DFT results

At the r²SCAN level, a (10$\bar{1}$) slab of MgIrO$_4$ (space group #14) shows a surface energy σ of 1.33 J m-2.

According to r²SCAN, interstitial O in Ta3W5 (space group Im-3m) has an O binding energy (one added atom) of 1.48 eV, a relaxation volume Ω$_{rel}$ of an interstitial oxygen atom of 8.3 Å³ and a net cell magnetic moment change ΔM for one added O atom of 0.00 μ_B.

According to r2SCANh, Ca7MgTi8Te8O48 (space group P312) has a formation enthalpy of -2.42 eV per atom.

According to r²SCAN, YFe$_4$Si$_2$ (space group #58) has a theoretical band gap of 0.00 eV.

At the r2SCAN+rVV10 level, wurtzite-stannite Cu$_2$HgSiS$_4$ shows a weighted surface energy γ̄ (Wulff shape) of 0.486 J m-2 and a formation energy of a 5 nm nanoparticle of -0.416 eV per atom.

At the r²SCAN level, a (111) slab of Zr$_3$Cu$_3$O (space group #227) (remark: on the Zr side of (111), with the saddle 0.45 eV below the gas) shows a r2SCAN E$_{act}$ for surface dissociation of H$_2$ (gas-phase initial state) of 0 eV.

At the r2SCAN+rVV10 level, K$_3$V$_3$O$_8$ (space group #164) shows a highest magnetic moment on any atom of 1.39 μ_B and a saturation magnetic polarisation J$_s$ of 0.00 T.

According to r2SCAN+rVV10, CrB$_{11}$S$_{12}$O$_{54}$ (space group #1) has a formation enthalpy of -1.76 eV per atom.

According to HSE06, ZrAsS (space group #71) has a theoretical band gap of 0.00 eV.

At the r²SCAN level, Pb$_2$SiSe$_4$ (space group #14) shows a density ρ of 6.02 g/cm3, a decomposition energy (negative if stable) of -21 meV atom⁻¹ and a cohesive energy per atom of 3.55 eV per atom.

According to r²SCAN, Nd$_5$AsS$_4$ (space group #139) has a K$_0$ of 88 GPa.

At the r²SCAN level, wolframite InTaO$_4$ shows a density ρ of 8.22 g/cm3, a decomposition energy (negative if stable) of -59 meV atom⁻¹ and a cohesive energy per atom of 6.22 eV per atom.

At the PBEsol level, Ca$_2$ZnSi$_2$O$_7$ (space group #113) (compare: mixture) shows a PBEsol band gap of 4.07 eV.

According to r²SCAN, Mg$_4$ZrTi$_5$O$_{16}$ (space group #1) has a formation enthalpy of -3.23 eV per atom.

At the PBEsol level, the (10-12) surface of Zr4GaN2 (space group P63/mmc) shows a surface energy σ of 2.01 J m-2.

At the r²SCAN level, Rb$_2$Ga$_2$B$_2$P$_4$O$_{16}$(OH)$_2$ (space group #2) shows an atomic volume of 11.5 Å3/atom. When Rb2Ga2B2P4O16(OH)2 (P21/c) is measured, the volume is 12.10 Å³/atom (295 K, diffraction).

At the r2SCAN+U level, CaFe$_2$O$_4$ (space group #227) shows a net spin moment of 0.00 Bohr magnetons per atom.

At the r²SCAN level, wurtzite-stannite Cu$_2$MgSnS$_4$ shows a net spin moment of 0.00 Bohr magnetons per atom.

According to HSE06, In$_{12}$V$_3$TcO$_{28}$ (space group #44) has a theoretical band gap of 1.78 eV.

According to r²SCAN, the (211) surface of CsMgF3 (space group Pm-3m) has an ionization energy of 7.57 eV.

At the r²SCAN level, a (101) slab of perovskite SrCeO$_3$ shows a surface energy σ of 0.95 J m-2.

According to DD-RSH-CAM with spin-orbit coupling, HgCd$_4$Ga$_2$Se$_8$ (space group #119) has a theoretical minimum direct energy gap less the fundamental gap with the dielectric-dependent range-separated hybrid DD-RSH-CAM of 0.00 eV.

At the r²SCAN level, a (100) slab of CoAl$_{31}$ (space group #221) (no spin) shows a surface energy σ of 1.09 J m-2.

At the DD-r2SCANH level, C$_2$H$_2$N$_6$ (space group #14) shows an E$_g$^dir − E$_g$ (DD-r2SCANH) of 0.00 eV.